According to PET-OMat-S (machine-learned potential), trigonal Sn2SiGe3 (P3m1) has a formation enthalpy of 0.09 eV/atom.
According to r²SCAN, GeTiO3 (Amm2) has a calculated bandgap energy of 2.14 eV.
According to GGA-PBEsol, orthorhombic Ga5Cd3 (Pmm2) has a volumetric mass density of 7.403 g cm⁻³, a nearest-neighbor distance averaged over all atoms of 2.955 Å, a unit cell dimension a of 2.999 Å, a unit-cell parameter b of 9.908 Å, a length of lattice vector c of 5.177 Å and a mean Ga-site bond distance (CN = 12) of 3.001 Å.
According to r²SCAN, orthorhombic Ni3PtSi8 (Cmmm) has a volume per atom of 13.8 A^3/atom.
At the DFT-LDA level, cubic Ti4CN3 (Pm-3m) shows an electronic DOS in a window of about ±0.2 eV centered on the Fermi energy of 0.365 states/eV per atom.
According to r2SCAN+rVV10, ZrSiS4 (R-3m) has an electronic DOS in a window of about ±0.2 eV centered on the Fermi energy of 0.461 states/eV per atom.
According to GGA-PBEsol, beta′-ZnAg (under uniaxial strain of +0.75% in the [110] direction) has an electronic DOS in a window of about ±0.2 eV centered on the Fermi energy of 0.242 states/eV per atom and an average vF of 14.19 10⁵ m/s.
According to GGA-PBE, rhombohedral ordered In0.5Ga0.5Sb0.5As0.5 (R3m) has a volume per atom of 30.1 A^3/atom.
At the optB88-vdW level, tetragonal ordered Ba0.5Sr0.5ZrO3 (P4/mmm) (under +3.6% shear between [100] and [001]) shows a reciprocal of the direction-averaged inverse hole effective mass of 1.243 m₀.
According to LAK, orthorhombic Zn7S6Se (Imm2) has an electron effective mass m* of 0.21 m₀.
According to DFT-LDA, titanium(IV) oxide-II ((100) biaxial strain, ε = -1%) has a unit cell dimension a of 4.556 Å, a unit-cell parameter b of 5.392 Å, a length of lattice vector c of 4.805 Å, a volumetric mass density of 4.494 g cm⁻³, a nearest-neighbor distance averaged over all atoms of 1.859 Å and a shortest O nearest-neighbour distance of 1.859 Å. Measurements on TiO2 (Pbcn) find a = 4.531, b = 5.501, c = 4.906 Å (powder, on the paper's own axes). Measurements on unstrained TiO2 (α-PbO2 type, Pbcn) find a density of 4350 kg/m³, or 4.35 g/cm³ (theoretical density from unit cell).
According to GGA-PBE, tetragonal SnAs2S2Te2 (I-4m2) (at the lattice parameters of SnSb2S2Te2) has an electronic DOS in a window of about ±0.2 eV centered on the Fermi energy of 0.629 states/eV per atom.